Calculated properties

Ag [Fm-3m] / r2SCAN / volume: 17.3 Å³ per atom [lab value: volume 17.05 Å³/atom (293 K, diffraction)]
purple plague (AuAl2) [Fm-3m], +1% biaxial strain in the (001) plane / PBEsol / volume: 18.2 Å³ per atom [lab value: unstrained AuAl2 (Fm-3m): volume 18.00 Å³/atom (diffraction)]
Au2 Ba1 [P6/mmm], +0.5% biaxial strain in the (10-10) plane / MACE-MPA-0 (machine-learned potential) / volume: 29.7 Å³ per atom [lab value: unstrained Au2 Ba1 (P6/mmm): volume 27.44 Å³/atom (diffraction)]
magnesium carbodiimide [R-3m], +1.2% biaxial strain in the (0001) plane / r2SCAN / volume: 11.0 Å³ per atom
shandite Ni3Sn2S2 / PBEsol / volume: 15.8 Å³ per atom [lab value: volume 16.19 Å³/atom (diffraction)]
kotulskite (PdTe) [P63/mmc], +0.75% biaxial strain in the (0001) plane / r2SCAN / volume: 21.9 Å³ per atom [lab value: unstrained PdTe (P63/mmc): volume 21.17 Å³/atom (diffraction)]
fcc hafnium metal / PBE / volume: 22.6 Å³ per atom [lab value: Hf (P63/mmc): volume 22.38 Å³/atom (diffraction)]
Fe3 Re1 Ti4 [Im-3m] / PBEsol / volume: 13.1 Å³ per atom